Calculated properties

MgV4O10 (Amm2), start: HSE06 | DFT (HSE06) | bandgap of the HSE06 calculation used as input to G0W0 1.89 eV
ordered CdSe0.75S0.25 (Pmn2_1) | HSE | theoretical min. direct gap 1.68 eV
NaSrTeF (P4/nmm) | r²SCAN+rVV10 | shear modulus 22 GPa | elastic modulus 55 GPa
α-Sr2CrO4 (I4/mmm) | r²SCAN+U | formation enthalpy -2.79 eV atom⁻¹
Te2Se (P6_3mc) | vdW-DF-cx | total magnetic moment per atom 0.00 μ_B/atom
Ti10CoAs5 (I422) | r²SCAN+DMFT at 600 K with a fixed double counting, paramagnetic | DMFT gap in the paramagnetic phase 0.0 eV | m*/m_DFT from DMFT 1.23 | γ per formula unit (DMFT) 31.8 mJ/(mol K²) | instantaneous local moment from dynamical mean-field theory 1.612 μ_B | long-time μ_loc (DMFT) 0.21 μ_B
half-Heusler ScNiBi | the relaxation of a second structure type (r²SCAN) | theoretical Kohn–Sham gap of the ZrBeSi-type polymorph relative to the original structure -0.26 eV | volume change on transformation to the ZrBeSi-type structure -4.2 %
Dy4HgS2 (Cmcm) | r²SCAN | bulk modulus B 82 GPa
Fe7Co4Ga (P-1) | r²SCAN | bulk modulus B 183 GPa
Ag6Al (C2/m) | r²SCAN | formation enthalpy -0.02 eV atom⁻¹
K2NaInSb2 (Cmce) | r²SCAN+rVV10 | theoretical bandgap energy 1.08 eV
Y2AuSn (Amm2) | r²SCAN | ρ 7.86 g cm⁻³ | energy relative to competing phases 16 meV atom⁻¹ | crystal binding energy relative to isolated atoms 4.63 eV atom⁻¹ | N(EF) 0.35 per eV per atom
wurtz-stannite Li2CdSiS4 | HSE | theoretical bandgap energy 3.86 eV; vs lab value: band gap = 3.76 eV (orthorhombic)
InV2O5 (Cmcm) | r²SCAN+U | formation enthalpy -2.28 eV atom⁻¹
wurtzite-derived Mg2SbN3 (Cmc2_1) | derived from diffusion Monte Carlo on cohesion (with LDA's fixed nodes) and from the RPA on formation and cohesion (on r²SCAN's orbitals) | RPA underestimation of the cohesive energy 0.18 eV atom⁻¹
HfZr2N4 (Cmcm) | HSE | theoretical bandgap energy 0.75 eV
Ba2SrTeO6 (C2/m) | r²SCAN | volume 15.9 Å3/atom
ZrNbSn (I4/mmm) | r²SCAN | total magnetic moment per atom 0.00 μ_B/atom
Fe5Ge2 (R-3m) | r²SCAN | total magnetic moment per atom 1.75 μ_B/atom
spinel MgCr2S4 | r²SCAN+rVV10 | theoretical bandgap energy 1.68 eV
BaBeF4 (Pnma) | HSE | theoretical bandgap energy 10.17 eV
trirutile MgSb2O6 | r²SCAN | formation enthalpy -1.95 eV atom⁻¹; vs lab value: formation enthalpy = -1743 kJ/mol (bystromite (tetragonal), powder, 298.15 K, high-temperature oxide melt solution calorimetry)
ZrInSn (Cmcm) | r²SCAN | shear modulus 53 GPa | elastic modulus 132 GPa
Ni2Ga2Si (P-3m1) | r²SCAN | total magnetic moment per atom 0.00 μ_B/atom